DFT results

Cu₂HfO₄ [I4₁/a, tetragonal] by r2SCAN+U -> mean atomic volume 10.1 Å3/atom
La6Cu5Sb8 [P2221] by DFT-r2SCAN -> mean atomic volume 25.3 Å3/atom
Na₃LiAl₄Te₈ [P-4, tetragonal] by DFT-r2SCAN -> mean atomic volume 33.3 Å3/atom
IrSi [P2₁/c, monoclinic] by DFT-r2SCAN -> mean atomic volume 14.1 Å3/atom; vs experiment: IrSi (Pnma): volume 13.99 Å³/atom (diffraction)
Fe₂Pt₆Be [Fm-3m, cubic] by DFT-r2SCAN -> mean atomic volume 14.4 Å3/atom
Hf₃N₂ [Immm, orthorhombic] by DFT-r2SCAN -> mean atomic volume 13.9 Å3/atom
LaVO₄ [Pbcn, orthorhombic] by DFT-r2SCAN -> mean atomic volume 13.9 Å3/atom; vs experiment: LaVO4 (P21/c): volume 13.90 Å³/atom (293 K, diffraction)
Pd3Cu19Ag2Au12 [C2/m] by DFT-r2SCAN -> mean atomic volume 14.1 Å3/atom
GaSi₂₃ [Pm-3n, cubic] by DFT-r2SCAN -> mean atomic volume 22.1 Å3/atom
Rb₆Ta₅V₅O₂₈ [Pm, monoclinic] by DFT-r2SCAN -> mean atomic volume 14.0 Å3/atom
LuTa₃O₉ [P2₁/m, monoclinic] by DFT-r2SCAN -> mean atomic volume 12.1 Å3/atom
Sr6LaCuNi4Te4O24 [P-1] by r2SCAN+U -> mean atomic volume 12.6 Å3/atom
Ba₄PoO₆ [R-3c, rhombohedral] by DFT-r2SCAN -> mean atomic volume 19.3 Å3/atom
Sr₃Ge₄ [Cmcm, orthorhombic] by DFT-r2SCAN -> mean atomic volume 28.7 Å3/atom
Zr2Sn [P63/mmc] by DFT-r2SCAN -> mean atomic volume 22.1 Å3/atom
CuVMoTeO₈ [P-1, triclinic] by DFT-r2SCAN -> mean atomic volume 14.6 Å3/atom
CaSi2Se5 [Cmce] by DFT-r2SCAN -> mean atomic volume 28.8 Å3/atom
H₂Si₂O₃ [R-3m, rhombohedral] by r2SCAN+D4 -> mean atomic volume 12.0 Å3/atom; vs experiment: H2Si2O3 (R-3): volume 13.20 Å³/atom (diffraction)
CsBa₂₀O₂₀ [P1, triclinic] by r2SCAN+rVV10 -> mean atomic volume 21.8 Å3/atom
Ti₈C₃N₄ [P4₃32, cubic] by DFT-r2SCAN -> mean atomic volume 10.4 Å3/atom
WN₂ [P6₄22, hexagonal] by DFT-HSE06 -> mean atomic volume 20.6 Å3/atom; vs experiment: WN2 (R-3m): volume 13.18 Å³/atom (diffraction)
RbLa₁₅Ge₆Te₁₂ [P-31m, trigonal] by DFT-r2SCAN -> mean atomic volume 37.9 Å3/atom
LiIrPd3Zn3 [Cmme] by DFT-r2SCAN -> mean atomic volume 13.5 Å3/atom
RbSnP [P6₃mc, hexagonal] by DFT-r2SCAN -> mean atomic volume 31.6 Å3/atom